Calculated properties

We ran optB88-vdW on SrAu2Al (R-3m) and found that its mean atomic volume is 23.9 Å^3/atom.

When Al₂Zr₆P (No. 189) is calculated with r²SCAN+D3(BJ), the mean atomic volume is 20.2 Å^3/atom.

We ran TPSSh on AgKTe (No. 129) and found that its mean atomic volume is 30.9 Å^3/atom.

We ran r2SCAN on Mg₂Si₂AsP₃ (No. 5) and found that its mean atomic volume is 21.4 Å^3/atom.

We ran PBEsol on AlV₃ (No. 223) and found that its mean atomic volume is 13.4 Å^3/atom.

When InRh₃CaGe (No. 187) is calculated with PBEsol, the mean atomic volume is 18.2 Å^3/atom.

When YHBrI (No. 186) (at 2 GPa) is calculated with r²SCAN+rVV10, the mean atomic volume is 22.8 Å^3/atom.

We ran PBEsol on SnCuAs (No. 186) and found that its mean atomic volume is 21.9 Å^3/atom.

We ran PET-OMAD-S (machine-learned potential) on Al₂Ag₂STeSe₂ (No. 5) and found that its mean atomic volume is 24.5 Å^3/atom.

We ran PBEsol on RhAl3 (Cmcm) and found that its mean atomic volume is 14.4 Å^3/atom.

We ran BEEF-vdW on orthorhombic GaLaO₃ and found that its mean atomic volume is 12.3 Å^3/atom. As measured, it has a volume of 11.74 Å³/atom (diffraction).

When Mo₂SSe₂Te (No. 6) is calculated with HSE06+D3, the mean atomic volume is 20.7 Å^3/atom.

We ran vdW-DF3-opt1 on LaY3Fe4C4 (I4mm) and found that its mean atomic volume is 14.9 Å^3/atom.

When Nb₂Ta (No. 63) is calculated with PET-MAD-S 1.6 (machine-learned potential), the mean atomic volume is 18.2 Å^3/atom.

We ran PET-OMat-S (machine-learned potential) on inverse Heusler CoFe₂Ge and found that its mean atomic volume is 11.7 Å^3/atom.

When half-Heusler NiLuSb (at 8 GPa) is calculated with LDA, the mean atomic volume is 17.9 Å^3/atom. Experimentally, NiLuSb (F-43m) at ambient pressure has a volume of 20.04 Å³/atom (diffraction).